DFT results

Ba2SrW2O9 (P-1, triclinic)
functional: PBEsol
formation enthalpy: -2.76 eV per atom

CsPbF3 (Pna2_1, orthorhombic)
functional: r²SCAN
formation enthalpy: -2.70 eV per atom

BaBiPo2Te (P4/nmm, tetragonal)
functional: r2SCAN+rVV10
formation enthalpy: -0.91 eV per atom

TlTeO2F (Cm, monoclinic)
functional: r²SCAN
formation enthalpy: -1.29 eV per atom

Pd3Pt5P (Cmcm, orthorhombic), treated as non-magnetic
functional: r²SCAN
formation enthalpy: -0.21 eV per atom

ScGaSeS2 (Pmn2_1, orthorhombic)
functional: r²SCAN
formation enthalpy: -1.46 eV per atom

Pd2PtIn (I4/mmm, tetragonal)
functional: r²SCAN
formation enthalpy: -0.47 eV per atom

LiTaSiO5 (Cc, monoclinic)
functional: r²SCAN
formation enthalpy: -2.99 eV per atom

NaCaC2 (Imm2, orthorhombic)
functional: r²SCAN
formation enthalpy: 0.07 eV per atom

NbPS (Immm, orthorhombic)
functional: r²SCAN
formation enthalpy: -0.96 eV per atom

Ca (P6_3/mmc, hexagonal)
functional: r2SCAN+rVV10
formation enthalpy: 0.00 eV per atom

Ca5As6P2 (C2/m, monoclinic)
functional: r²SCAN
formation enthalpy: -1.04 eV per atom

Nb2NO6F (Cm)
functional: r²SCAN
formation enthalpy: -2.12 eV per atom

Cs2KSbF6 (R3m, rhombohedral)
functional: r2SCAN+U
formation enthalpy: -2.81 eV per atom

FeB-type YCu
functional: r²SCAN
formation enthalpy: -0.24 eV per atom
measured: YCu (Pm-3m): formation enthalpy = -39 kJ/mol

LiPtBe2 (Fm-3m)
functional: PBE
formation enthalpy: -0.51 eV per atom

CuTa2Se5 (Cmcm, orthorhombic)
functional: r2SCAN+rVV10
formation enthalpy: -0.74 eV per atom

sanbornite (BaSi2O5)
functional: r²SCAN
formation enthalpy: -3.17 eV per atom
measured: formation enthalpy = -609 kcal/mol (298 K)

LaOI (P4/nmm, tetragonal)
functional: rev-vdW-DF2
formation enthalpy: -2.92 eV per atom

BaO (P4/nmm)
functional: HSE06
formation enthalpy: -2.43 eV per atom
measured: BaO (NaCl type, Fm-3m): formation enthalpy = -553.5 kJ/mol (298 K)

GaTeBr3Cl4 (P3)
functional: r2SCAN+D4
formation enthalpy: -0.87 eV per atom

CuFe3O6 (C2/m, monoclinic)
functional: r2SCAN+U
formation enthalpy: -1.27 eV per atom

NaAu4Al4 (I422, tetragonal)
functional: r²SCAN
formation enthalpy: -0.48 eV per atom

Li2CaBeN2 (P-421m)
functional: r²SCAN
formation enthalpy: -0.85 eV per atom

Cs2AgGeBr2Cl4 (I4/mmm)
functional: r2SCAN+rVV10
formation enthalpy: -1.43 eV per atom

HfMo2O8 (P-3m1, trigonal)
functional: r²SCAN
formation enthalpy: -2.55 eV per atom

Ho2SbTe (P-6m2, hexagonal)
functional: r2SCAN+rVV10
formation enthalpy: -1.44 eV per atom

Zr2InC MAX phase (P6_3/mmc, hexagonal)
functional: PBEsol
formation enthalpy: -0.78 eV per atom

ScZnAl (Imma, orthorhombic)
functional: r²SCAN
formation enthalpy: -0.47 eV per atom

Sr2OsN3 (Immm)
functional: rev-vdW-DF2
formation enthalpy: -0.63 eV per atom

double perovskite Cs2AgInF6 (Fm-3m, cubic)
functional: r²SCAN
formation enthalpy: -2.64 eV per atom

BaTb2NiO5 (Immm)
functional: r²SCAN
formation enthalpy: -3.07 eV per atom